First-principles data

At the PBEsol level, FrCs2I3Cl6 (C2/m, #12) shows a formation energy per atom of -1.3 eV atom⁻¹.

According to r2SCAN, Al6PAs5 (P-4m2) (remark: doubtful: two programs disagree under PBEsol) has a c-axis lattice thermal conductivity at 300 K of 40.17 W/mK.

At the PBEsol level, ScZn2SbO6 (R3, #146) shows a lowest optical phonon frequency at Γ (imaginary shown as negative) of 99.55 cm-1, a direction-averaged optical dielectric constant of 4.706, an orientationally averaged refractive index in the long-wavelength limit of 2.169 and a double refraction (n_e − n_o) of -0.035.

According to rev-vdW-DF2, perovskite KTaO3 (+1% [111] uniaxial strain) has a volume of 13 Å3/atom. In the lab, unstrained KTaO3 (Pm-3m) shows a volume of 12.69 Å³/atom (298 K, diffraction).